Simulation summary

Within r²SCAN+rVV10, F₄MoO₄U (#150) is found to have an atomic volume of 16.8 A^3/atom. Within DFT (r2SCAN), ThRhSi3 (I4mm) is found to have an atomic volume of 17.6 A^3/atom. CuAlGeSe4 (I-4) was studied in r²SCAN+rVV10, where its atomic volume equals 22.9 A^3/atom. Ba₃Nb₈O₁₃ (#65) was studied in r²SCAN+rVV10, where its atomic volume equals 13.4 A^3/atom. Experimentally, Al2Ti (Cmmm) has a volume of 16.09 Å³/atom (diffraction). Within DFT (r2SCAN), Al₂Ti (#141) is found to have an atomic volume of 15.7 A^3/atom. Ga₂LaPd (#63) (nonmagnetic calculation) was studied in DFT (r2SCAN), where its atomic volume equals 20.6 A^3/atom. BaBi3 (Pm-3m) was studied in r²SCAN+rVV10, where its atomic volume equals 33.3 A^3/atom. MoTeO6 (R-3) was studied in r²SCAN+U, where its atomic volume equals 12.0 A^3/atom. Within DFT (r2SCAN), BaCu (#194) is found to have an atomic volume of 35.9 A^3/atom. sodalite-type Al₆Cd₄O₁₂S was studied in DFT (r2SCAN), where its atomic volume equals 15.0 A^3/atom. Within DFT (r2SCAN), UWO6 (R-3) is found to have an atomic volume of 14.9 A^3/atom. Experiment gives TaNi3 (I4/mmm) a volume of 12.26 Å³/atom (diffraction). D022 TaNi3 (I4/mmm) was studied in DFT (r2SCAN), where its atomic volume equals 12.0 A^3/atom.